{"compound": "lithium hexafluorozirconate (Li2ZrF6)", "space_group": "No. 162", "method": "HSE06@PBE", "calculated direct gap Eg,dir [eV]": 9.611}
{"compound": "Ca2H3NO6", "space_group": "P-62m", "method": "SevenNet-0 (machine-learned potential)", "enthalpy of formation [eV atom⁻¹]": -1.62}
{"compound": "zinc-blende SnGe", "method": "PBE+D3(BJ)", "remark": "doubtful: it includes the strain energy of another functional's geometry", "energy difference ΔE with respect to the I-4m2 phase [meV/atom]": -63.48}
{"compound": "SnInNi", "space_group": "No. 38", "method": "PET-OMat-S (machine-learned potential)", "remark": "without LO-TO splitting", "maximum zone-center phonon frequency (no LO-TO splitting) [1/cm]": 157}
{"compound": "titanium carbide (TiC)", "space_group": "No. 186", "method": "GFN1-xTB (tight binding)", "cell volume per atom [Å³ per atom]": 10.6, "lab value": "TiC (Fm-3m): volume = 10.13 Å³/atom (diffraction)"}
{"compound": "SnHfS2Se2", "space_group": "No. 156", "system": "-1.5% (0001) biaxial strain", "method": "PBE+D3(BJ)", "hole effective mass (harmonic mean over directions) [mₑ]": 0.340, "strain-induced change in total energy [meV/atom]": 5.073, "⟨σ∥⟩ (tension positive) [GPa]": -2.305}
{"compound": "NiKCsF6", "space_group": "No. 216", "method": "DFT (LDA)", "enthalpy of formation [eV atom⁻¹]": -2.40}
{"compound": "Cu6V5LiO12", "space_group": "No. 5", "method": "DFT-r2SCAN", "largest local magnetic moment (spin contribution) [μ_B]": 1.940}
{"compound": "scheelite-type silver perrhenate", "system": "(100) in-plane biaxial strain of +3.6%, no out-of-plane cell relaxation", "method": "DFT-r2SCAN", "average nearest-neighbour interatomic distance [Å]": 1.887, "d_min(Ag–first shell) [Å]": 2.566, "maximum first-shell Ag–neighbour separation r_max [Å]": 2.717}
{"compound": "TiHfN2", "space_group": "No. 164", "method": "DFT-PBEsol", "cell volume per atom [Å³ per atom]": 10.8}
{"compound": "GaInPSb", "space_group": "No. 25", "system": "-1.2% (100) biaxial strain", "method": "DFT-PBE", "softest optical mode frequency at q = 0 (negative if unstable) [1/cm]": 53.34}
{"compound": "ScYN2", "space_group": "No. 123", "method": "PET-MAD-S 1.6 (machine-learned potential)", "C44 [GPa]": 138.1}
{"compound": "zirconium nitride (ZrN)", "space_group": "No. 194", "system": "-1.5% (11-20) biaxial strain", "method": "DFT-PBEsol", "softest optical mode frequency at q = 0 (negative if unstable) [1/cm]": 187.7}
{"compound": "Cu3WTi2", "space_group": "No. 156", "system": "at a pressure of 15 GPa", "method": "DFT-r2SCAN", "cell volume per atom [Å³ per atom]": 13.1}
{"compound": "indium monosulfide (InS)", "system": "two-dimensional structure", "method": "PBE+SOC", "hole effective mass (harmonic mean over directions) [mₑ]": 3.464}
{"compound": "tantalum arsenide (TaAs)", "space_group": "No. 109", "method": "DFT-PBE", "arithmetic mean of the Voigt and Reuss shear moduli [GPa]": 91.82, "E_Hill [GPa]": 234.5, "C11 [GPa]": 283.7, "C12 [GPa]": 152.2, "C13 [GPa]": 121.1, "C33 [GPa]": 235.7}
{"compound": "Sc2PCl", "space_group": "Fmmm", "system": "at 9 GPa", "method": "DFT-PBEsol", "cell volume per atom [Å³ per atom]": 17.1}
{"compound": "SnGe2C3", "space_group": "No. 8", "method": "HSE06@PBE", "calculated energy band gap [eV]": 2.17}
{"compound": "Ta2BaLi2O7", "space_group": "No. 139", "system": "-0.75% uniaxial strain parallel to [110]", "method": "DFT-r2SCAN", "cell volume per atom [Å³ per atom]": 12.0}
{"compound": "manganese selenate (MnSeO4)", "space_group": "No. 62", "method": "rev-vdW-DF2", "remark": "not the ground state", "cell length a [Å]": 9.349, "unit cell dimension b [Å]": 6.881, "lattice parameter c [Å]": 5.000, "density [g/cm3]": 4.087, "average nearest-neighbour interatomic distance [Å]": 1.747, "smallest separation between any manganese atom and another atom [Å]": 2.049, "lab value": "a = 9.219, b = 7.027, c = 4.96 Å (diffraction, on the paper's own axes), density = 4.077 g/cm³ (β, ZnSO4 type, X-ray density)"}
{"compound": "ReWO6", "space_group": "No. 51", "system": "+2% uniaxial strain parallel to [100]", "method": "DFT-PBEsol", "cell volume per atom [Å³ per atom]": 13.5}
{"compound": "AlGaN2", "space_group": "No. 31", "system": "+2.4% uniaxial strain parallel to [100]", "method": "PET-OMat-S (machine-learned potential)", "cell volume per atom [Å³ per atom]": 11.3}
{"compound": "Ta2GeSi3", "space_group": "Amm2", "method": "SevenNet-0 (machine-learned potential)", "cell volume per atom [Å³ per atom]": 15.5}
{"compound": "AlInSb2", "space_group": "No. 160", "system": "+0.75% (0001) biaxial strain", "method": "DFT-PBEsol", "cell length a [Å]": 4.518, "lattice parameter c [Å]": 21.87, "density [g/cm3]": 4.965, "average nearest-neighbour interatomic distance [Å]": 2.713, "d_min(In–first shell) [Å]": 2.794, "maximum first-shell In–neighbour separation r_max [Å]": 2.823}
{"compound": "TaGaBa2O6", "space_group": "No. 123", "system": "+1.2% (100) biaxial strain", "method": "MACE-MPA-0 (machine-learned potential)", "softest optical mode frequency at q = 0 (negative if unstable) [1/cm]": -83.73}
{"compound": "Sn2Cu3Ag3", "space_group": "No. 160", "method": "DFT-PBE", "density [g/cm3]": 9.037, "average nearest-neighbour interatomic distance [Å]": 2.707, "cell length a [Å]": 4.596, "lattice parameter c [Å]": 22.65, "average distance from the Ag site to its first coordination shell [Å]": 2.990}
{"compound": "MgZn2Te3", "space_group": "P3m1", "method": "MACE-MPA-0 (machine-learned potential)", "cell volume per atom [Å³ per atom]": 31.5}
{"compound": "Hf3Zr3Al2N2", "space_group": "Amm2", "system": "+2.4% biaxial strain in the (100) plane", "method": "DFT-PBEsol", "maximum first-shell N–neighbour separation r_max [Å]": 2.295, "relative change in the (100) interplanar spacing [%]": -1.608}
{"compound": "Ge4SSe3", "space_group": "No. 6", "system": "uniaxial [100] strain of +3.6%, laterally clamped", "method": "DFT (LDA)", "strain-induced change in total energy [meV/atom]": 3.274, "uniaxial stress (+ tensile, − compressive) [GPa]": 1.577}
{"compound": "potassium tetrafluoropalladate(II) (K2PdF4)", "space_group": "No. 139", "method": "DFT-PBEsol", "cell length a [Å]": 4.307, "lattice parameter c [Å]": 12.75, "density [g/cm3]": 3.659, "average nearest-neighbour interatomic distance [Å]": 2.227}
{"compound": "Si5C3Ge2", "space_group": "No. 119", "method": "DFT-PBE", "softest optical mode frequency at q = 0 (negative if unstable) [1/cm]": 81.70}
{"compound": "HfCo2Si2", "space_group": "No. 139", "system": "-4.5% (001) biaxial strain", "method": "MACE-MPA-0 (machine-learned potential)", "strain-induced change in total energy [meV/atom]": 49.44, "⟨σ∥⟩ (tension positive) [GPa]": -13.65}